Computed values

According to PBE+D3(BJ), H2Sb2ZrO6 (P-3m1, trigonal) has an a of 5.991 Å, a cell parameter along the c axis of 5.381 Å, a ρ of 4.296 g/cc and an average nearest-neighbour interatomic distance of 1.822 Å.
According to PBEsol, SnSi5C6 (P3m1) has a directionally averaged hole effective mass (harmonic mean) of 0.614 m₀.
According to LDA, Sn2AsI (R-3m, rhombohedral) (at 6 GPa) has a dilatation ΔV/V of -9.749 %.
According to LDA, Hf2RuTiO8 (C222, orthorhombic) (remark: doubtful: it includes the strain energy of another functional's geometry) has an enthalpy of formation of -3.18 eV/atom.
According to PBE+D3(BJ), VSnS2Se2 (P3m1, trigonal) (+0.8% biaxial strain in the (0001) plane) has an out-of-plane strain ε_⊥ for the (0001) orientation of -0.997 %.
According to optB88-vdW, TaWS4 (P-6m2, hexagonal) (+0.8% uniaxial strain along [11-20]) has a V/N of 19.0 Å³ per atom.
At the HSE06@PBE level, W2SeTe3 (P-3m1, trigonal) shows a calculated lowest direct band-gap energy E_dir of 1.030 eV.
According to PBE, tetragonal lead titanate (remark: doubtful: it relaxed to a cell whose proportions differ from the given one's by over 8%) has an enthalpy of formation of -2.33 eV/atom. In experiments on it, the formation enthalpy is -1198.7 kJ/mol (macedonite, 298.15 K).
At the LDA level, GeSn2N4 (I-42d, tetragonal) (at 4 GPa) shows a V/N of 12.3 Å³ per atom.
According to PBEsol, zirconium titanate (Cmmm, orthorhombic) has a calculated bandgap energy of 2.11 eV. Measurements on ZrTiO4 (alloy, Pbcn) find a band gap of 3.65 eV (diffuse reflectance at room temperature).
At the PBEsol level, MoSn2 (P6222) (+0.8% biaxial strain in the (0001) plane) shows a frequency of the lowest Γ-point optical mode (negative values denote imaginary frequencies) of 83.53 1/cm.
At the PBE level, V2WN3 (P-62c, hexagonal) (remark: doubtful) shows a density of states N(E) averaged over approximately E_F ± 0.4 eV of 0.373 states/eV per atom.
According to WC, Ga3AlP3As (Cm, monoclinic) has a directionally averaged hole effective mass (harmonic mean) of 0.194 m₀.
At the vdW-DF level, lead iron tantalate (Fm-3m, cubic) (no spin) (remark: doubtful: it includes the strain energy of another functional's geometry) shows a relative energy vs. the run started from ferromagnetic order of 901.8 meV per Fe atom.
According to PBE, LaPdIn2 (Cmmm, orthorhombic) has a calculated bandgap energy of 0.00 eV.
According to HSE03, a sheet of WSSe (remark: doubtful) has an EA of 3.84 eV.